Computed values

wurtzite ZnO (space group P6$_3$mc), ε$_{biax}$ = -1% in the (10$\bar{1}$0) plane by PET-OMAD-S (machine-learned potential) (remark: without LO-TO splitting) -> ω$_{max}$(Γ) 528 cm^-1; vs lab value: unstrained ZnO (P63mc): highest zone-centre phonon = 551.7 cm⁻¹ (single crystal, 10 K, inelastic neutron scattering)
Ni2Al2Ge (space group P-3m1) by HSE (remark: without LO-TO splitting) -> ω$_{max}$(Γ) 369 cm^-1
cubic BaSrGe$_2$O$_6$ (space group Fm$\bar{3}$m) by rigid-ion Morse (force field) (remark: without LO-TO splitting) -> ω$_{max}$(Γ) 842 cm^-1
FeGaSn (space group F-43m) by PET-OMat-S (machine-learned potential) (remark: not the ground state; without LO-TO splitting) -> ω$_{max}$(Γ) 193 cm^-1
trigonal Ca$_3$Mg$_2$Cu$_2$As$_4$ (space group P$\bar{3}$m1) by PET-OMAD-S (machine-learned potential) (remark: without LO-TO splitting) -> ω$_{max}$(Γ) 300 cm^-1
tetragonal Zn$_3$In (space group I4/mmm) by GGA-PBEsol (remark: without LO-TO splitting) -> ω$_{max}$(Γ) 161 cm^-1
cubic VCoSi (space group F$\bar{4}$3m) by r²SCAN (remark: without LO-TO splitting) -> ω$_{max}$(Γ) 373 cm^-1
monoclinic AuNO$_2$F$_6$ (space group P2/m) by PBEsol+D3(BJ) (remark: without LO-TO splitting) -> ω$_{max}$(Γ) 2386 cm^-1
trigonal Sc$_2$GeSb$_2$Te$_7$ (space group P$\bar{3}$m1), ε$_{biax}$ = -1% in the (0001) plane by r2SCAN+rVV10 (remark: without LO-TO splitting) -> ω$_{max}$(Γ) 248 cm^-1
A15 Mo$_3$Ir, +1% [111] uniaxial strain by HSE12 (remark: without LO-TO splitting) -> ω$_{max}$(Γ) 227 cm^-1
tetragonal TiPt$_2$In (space group P4/mmm), constrained to the ScPt$_2$In lattice by SOGGA (remark: without LO-TO splitting) -> ω$_{max}$(Γ) 259 cm^-1
triclinic CaGe$_2$O$_5$ by rigid-ion Morse (force field) (remark: doubtful; without LO-TO splitting) -> ω$_{max}$(Γ) 942 cm^-1
CdZnSi2SbP3 (space group P1), at 6 GPa by MACE-MPA-0 (machine-learned potential) (remark: without LO-TO splitting) -> ω$_{max}$(Γ) 472 cm^-1
monoclinic Zn$_5$Ge (space group C2/m) by HSE (remark: without LO-TO splitting) -> ω$_{max}$(Γ) 196 cm^-1
tetragonal NiCu$_2$Al (space group P4/mmm) by r²SCAN (remark: without LO-TO splitting) -> ω$_{max}$(Γ) 324 cm^-1
orthorhombic ordered Hf$_{0.75}$Ti$_{0.25}$C (space group Pmmm) by PET-OMAD-S (machine-learned potential) (remark: without LO-TO splitting) -> ω$_{max}$(Γ) 696 cm^-1